1. MgTa₂O₆ (magnesium tantalum oxide) (Pbcn): hybrid DFT (HSE06) calculated Eg (direct) 4.93 eV, calculated band gap with SOC 4.88 eV [lab value: MgTa2O6 (P42/mnm): band gap 4.28 eV (absorption edge in optical transmission), optical gap 4.28 eV (at an unstated temperature, from the absorption edge in transmission, on a single crystal)]
2. HfAu8 (P-31m), (0001) surface: DFT (r2SCAN) E_vac − EF 4.85 eV
3. double perovskite Sr₂AlSbO₆: DFT (r2SCAN) D_calc 5.94 g/cc, E_compound − E_competing phases -28 meV/atom, cohesive energy per atom 5.46 eV atom⁻¹
4. YCu₃O₆ (yttrium copper oxide) (I4₁/a): HSEsol magnetic moment per atom 0.00 μ_B/atom
5. HfV₂O₇ (hafnium vanadium oxide) (Pmmn): r2SCAN+U D_calc 4.33 g/cc, E_compound − E_competing phases 63 meV/atom
6. Ti₉N₁₀ (titanium nitride) (P4̄): DFT (r2SCAN) ΔHf -1.84 eV atom⁻¹
7. AgMgAlS₃ (silver magnesium aluminum sulfide) (Cc): hybrid DFT (HSE06) calculated band-gap energy 3.47 eV
8. LiSn2Te3 (P4/mmm), (110) surface: r2SCAN+rVV10 E_vac − EF 4.99 eV
9. PbGaF7 (P21), (100) surface: r2SCAN+rVV10 semilocal IP 11.53 eV, χ (semilocal DFT) 9.35 eV
10. CsZn₂AlTe₄ (cesium zinc aluminum telluride) (C222₁): HSEsol calculated band-gap energy 1.92 eV
11. Cu₁₆Si₇As₂Se₂₃ (P1): r2SCANh ΔHf -0.36 eV atom⁻¹
12. SrCaYTaO₆ (P1̄): DFT (r2SCAN) volume per atom 13.6 A^3/atom
13. Li₆GeTe (I4₁/amd): r2SCAN+rVV10 magnetic moment per atom 0.00 μ_B/atom
14. KBa₁₄GdSc₁₆O₄₀ (Pm): hybrid DFT (HSE06) calculated band-gap energy 4.12 eV
15. RePt₂ intermetallic (P6₃/mmc), (0001) surface: DFT (r2SCAN) specific surface energy 1.74 J/m²
16. InGaS₂ (indium gallium sulfide) (C2/c): r2SCAN+rVV10 D_calc 4.20 g/cc, E_compound − E_competing phases 83 meV/atom, cohesive energy per atom 3.62 eV atom⁻¹